Calculated properties

rVV10 gives Pt5Zn in C2/m, no. 12 (remark: doubtful: it includes the strain energy of another functional's geometry) an E_form of -0.16 eV per atom.
PBEsol predicts that Cs2Na2HgSb2 in R-3m, no. 166 (cell parameters taken from Cs2Na2HgAs2) (remark: without LO-TO splitting) has a top zone-centre optical mode of 224 cm⁻¹.
MACE-MPA-0 (machine-learned potential) predicts that Ti4NO in P2/m, no. 10 (cell parameters taken from Ti4CO) (remark: without LO-TO splitting) has a top zone-centre optical mode of 438 cm⁻¹.
r2SCAN gives Fe2Ni3 in I4/mmm a DOS within ~0.2 eV of EF of 0.642 states/eV per atom, a spin polarisation near the Fermi level of -53.49 % and a largest local magnetic moment (spin contribution) of 2.954 μB.
rVV10 predicts that 1T-titanium ditelluride in P-3m1, no. 164 has a lowest optical phonon frequency at Γ (imaginary shown as negative) of 95.00 cm⁻¹.
PBEsol gives ScNaTe2 in P-421m, no. 113 a calculated Eg of 0.69 eV. In experiments on ScNaTe2 (R-3m), the band gap is 1.2 eV (powder, optical absorption).
r2SCAN predicts that CuAu in P-3m1 (on the lattice of PtAu) has a calculated Eg of 0.00 eV.
PBEsol+DMFT predicts that β-molybdenum digermanide (-0.8% uniaxial deformation along [001]) has a largest long-lived d-shell local moment in the paramagnetic state of 0.045 μB, a highest instantaneous on-site magnetic moment of the d electrons of 1.710 μB and a quasiparticle mass enhancement factor m*/mb of 1.067.
MACE-MPA-0 (machine-learned potential) predicts that Sc2Rh3In2 in R-3m has a volume per atom of 18.6 Å^3/atom.
BEEF-vdW gives Cu3TaS3Te in R3m a CBM effective mass of 1.24 m_e.
AM05 predicts that CoPdAg2In in P3m1, no. 156 has a DOS within ~0.2 eV of EF of 1.270 states/eV per atom, a spin polarisation near the Fermi level of -69.77 % and a largest local magnetic moment (spin contribution) of 1.818 μB.
mBEEF gives CuHg2InTe4 in Cm, no. 8 a volume per atom of 32.4 Å^3/atom.
PBEsol gives SrRuO3 (SRO) in I4/mcm, no. 140 (-1% uniaxial deformation along [001]) a lowest optical phonon frequency at Γ (imaginary shown as negative) of -74.27 cm⁻¹.
HSE06+D3(BJ) gives TiReS3Se in P3m1, no. 156 a net magnetic moment μ of 0.15 μB per atom.
optPBE-vdW gives Ga2Te3 (digallium tritelluride) in I41md, no. 109 (-1.5% (001) biaxial strain) a volume per atom of 35.8 Å^3/atom.
PBEsol predicts that Ba3Sn2O7 in Cmmm, no. 65 (+1% (001) biaxial strain) has a strain energy of 1.535 meV atom⁻¹ and an average in-plane stress (tensile positive) of 1.520 GPa.